NbMo5 [#65] (-1% biaxial strain in the (001) plane) was studied in PET-MAD-S 1.6 (machine-learned potential), where its volume per atom equals 16 Å³/atom.
MnPd4 [#139] was studied in DFT (PBE), where its volume per atom equals 15 Å³/atom.
Within PBE+D3(BJ), W3NbS4Te4 [#156] is found to have a volume per atom of 21 Å³/atom.
MgZn3O4 [#156] (-2.4% biaxial strain in the (11-20) plane) was studied in rigid-ion Morse (force field), where its volume per atom equals 12 Å³/atom.
cubic trisilver phosphate was studied in DFT (PBE), where its volume per atom equals 14 Å³/atom. When it is measured, the volume is 13.68 Å³/atom (diffraction).
Within PET-OMat-S (machine-learned potential), HfTaCo6Al4 [#25] is found to have a volume per atom of 13 Å³/atom.
Within DFT (PBEsol), Ba2SnTiO6 [Fm-3m] (+1% uniaxial strain along [001]) is found to have a volume per atom of 13 Å³/atom.
GeSi3O8 [#12] (-0.75% biaxial strain in the (100) plane) was studied in SevenNet-l3i5 (machine-learned potential), where its volume per atom equals 8 Å³/atom.
platinum disulphide (PtS2) [#164] (-0.8% biaxial strain in the (0001) plane) was studied in r2SCAN+D3(BJ)-ATM (remark: doubtful: it relaxed to a cell whose proportions differ from the given one's by over 8%), where its volume per atom equals 19 Å³/atom. In experiments on unstrained PtS2 (P-3m1), the volume is 18.26 Å³/atom (diffraction).
Within DFT (PBE), TbCo4Ga [#191] is found to have a volume per atom of 14 Å³/atom.
Ga3PAs2 [#156] (+0.5% biaxial strain in the (0001) plane) was studied in PET-MAD-S 1.6 (machine-learned potential), where its volume per atom equals 22 Å³/atom.
SnGeTe2 [#12] (C2/m order) was studied in MACE-MPA-0 (machine-learned potential), where its volume per atom equals 30 Å³/atom.
Sc4Ir2InAl [#47] was studied in DFT (PBE), where its volume per atom equals 19 Å³/atom.
WSeO6 [#191] was studied in PET-OMAD-S (machine-learned potential), where its volume per atom equals 14 Å³/atom.
Within DFT (PBEsol), TaW3Mo2N6 [#156] (-1.6% biaxial strain in the (0001) plane) is found to have a volume per atom of 10 Å³/atom.
Within PET-OMat-S (machine-learned potential), Mn2Ni4InSb [#166] is found to have a volume per atom of 14 Å³/atom.
Na3In2F5 [#139] was studied in DFT (PBEsol), where its volume per atom equals 15 Å³/atom.
Within DFT (PBE), ZrPtSi2 [#31] (-2.4% biaxial strain in the (010) plane) is found to have a volume per atom of 16 Å³/atom.
Within PET-OMat-S (machine-learned potential), cobalt disilicide (CoSi2) [#123] is found to have a volume per atom of 13 Å³/atom. Measurements on CoSi2 (Fm-3m) find a volume of 12.87 Å³/atom (diffraction).
Within PBE+D3, Zn2SSe [#156] is found to have a volume per atom of 21 Å³/atom.
Within PET-MAD-S 1.6 (machine-learned potential), Pb5STe4 [#139] is found to have a volume per atom of 34 Å³/atom.
Within DFT (PBEsol), hexagonal tungstia [#191] (at 15 GPa) is found to have a volume per atom of 14 Å³/atom. Experimentally, WO3 (P6/mmm) at ambient pressure has a volume of 14.99 Å³/atom (diffraction).
YSc2In2N5 [#71] (+0.8% biaxial strain in the (001) plane) was studied in DFT (PBE), where its volume per atom equals 13 Å³/atom.
Within PET-OMat-S (machine-learned potential), MnP-type nickel monosilicide [#62] is found to have a volume per atom of 12 Å³/atom. Experiment gives NiSi (Pnma) a volume of 12.10 Å³/atom (diffraction).
zinc monoselenide (ZnSe) [#194] was studied in PBE+D3(BJ), where its volume per atom equals 19 Å³/atom. Experiment gives ZnSe (F-43m) a volume of 22.76 Å³/atom (diffraction).
Within DFT (PBE), epsilon-tantalum(III) nitride [#189] is found to have a volume per atom of 12 Å³/atom. Experiment gives it a volume of 11.34 Å³/atom (diffraction).
rock-salt zirconium(III) nitride [#225] (+0.75% uniaxial strain along [001]) was studied in AM05, where its volume per atom equals 12 Å³/atom. When unstrained ZrN (Fm-3m) is measured, the volume is 11.99 Å³/atom (diffraction).
Within DFT (PBE), Co2Pd3As [#12] is found to have a volume per atom of 14 Å³/atom.
MoMnO4 [#65] was studied in RPBE (remark: doubtful), where its volume per atom equals 11 Å³/atom. Experimentally, MoMnO4 (C2/m) has a volume of 14.23 Å³/atom (diffraction).
B1 indium monoarsenide was studied in DFT (PBEsol), where its volume per atom equals 23 Å³/atom. In the lab, InAs (F-43m) shows a volume of 27.79 Å³/atom (diffraction).
Within DFT (PBEsol), TiW [#65] is found to have a volume per atom of 16 Å³/atom.
NbVWS8 [#8] (at 1 GPa) was studied in DFT (LDA), where its volume per atom equals 24 Å³/atom.